MgGa2GeN4 in I-42m
functional: AFQMC on cohesion (against r2SCAN)
AFQMC correction to the cohesive energy: 0.08 eV/atom

triclinic MgO<sub>3</sub>Si in P-1, No. 2
functional: DFT-r2SCAN
ε<sub>∞</sub> (r2SCAN): 2.77
lab value: MgO3Si (Pbca): electronic permittivity 2.69 (along b, 60 K, polarised infrared reflectance)

tetragonal B<sub>2</sub>V<sub>3</sub> in P4/mbm, No. 127, (111) surface plane
functional: DFT-r2SCAN
surface energy per unit area: 3.81 J/m^2

MoTeSe in P-3m1
functional: r2SCAN+rVV10
magnetic moment per atom: 0.00 Bohr magnetons per atom

trigonal BrCl<sub>2</sub>Na<sub>3</sub> in P-3m1, No. 164
functional: DFT-r2SCAN
elastic shear modulus: 16 GPa
elastic modulus: 39 GPa

HfNi2B2 in C2/c
functional: DFT-r2SCAN
formation energy per atom: -0.58 eV/atom

CdI2-type I<sub>2</sub>Mg
functional: r2SCAN+rVV10
elastic shear modulus: 11 GPa
elastic modulus: 26 GPa

orthorhombic Al<sub>2</sub>GeN<sub>4</sub>Zn in Pmn2<sub>1</sub>, No. 31
functional: an optimally tuned hybrid (PBE-based, with a spin-orbit correction)
offset of the lowest direct gap above the band gap, calculated with the optimally tuned hybrid: 0.00 eV

tetragonal F<sub>5</sub>Pb<sub>2</sub>Rb in I4/mcm, No. 140
functional: r2SCAN+rVV10
formation energy per atom: -2.63 eV/atom

fluoborite (BF<sub>3</sub>Mg<sub>3</sub>O<sub>3</sub>)
functional: r2SCAN+rVV10
ρ<sub>calc</sub>: 3.05 g/cm3
energy relative to competing phases: -18 meV atom⁻¹
crystal binding energy relative to isolated atoms: 5.68 eV/atom
lab value: density 2.96 g/cm³ (nocerine)

orthorhombic La<sub>3</sub>Pd<sub>4</sub>Zn<sub>4</sub> in Immm, No. 71, (011) surface plane
functional: DFT-r2SCAN
surface energy per unit area: 1.00 J/m^2

rhombohedral Ca<sub>6</sub>Co<sub>3</sub>O<sub>12</sub>Ru in R32, No. 155
functional: r2SCAN+U
magnetic moment per atom: 0.00 Bohr magnetons per atom

trigonal Ag<sub>2</sub>BaMnO<sub>8</sub>V<sub>2</sub> in P-3, No. 147
functional: r2SCAN+U
remark: the magnetic order is undecided
magnetic moment per atom: 0.36 Bohr magnetons per atom

kusachiite (Bi<sub>2</sub>CuO<sub>4</sub>)
functional: PBEsol+DMFT at 600 K, paramagnetic
DMFT instantaneous local magnetic moment: 0.936 μ_B
long-time local moment from DMFT: 0.83 μ_B

orthorhombic Cd<sub>2</sub>Se<sub>4</sub>Sn in Imma, No. 74
functional: r2SCAN+rVV10
ρ<sub>calc</sub>: 5.92 g/cm3
energy relative to competing phases: 51 meV atom⁻¹
crystal binding energy relative to isolated atoms: 2.97 eV/atom
electronic DOS g(E<sub>F</sub>): 0.02 per eV per atom

tetragonal OPd in P4<sub>2</sub>/mmc, No. 131
functional: DFT-HSE06
calculated smallest direct gap: 0.90 eV
lab value: optical gap 0.6 eV (298 K, diffuse reflectance)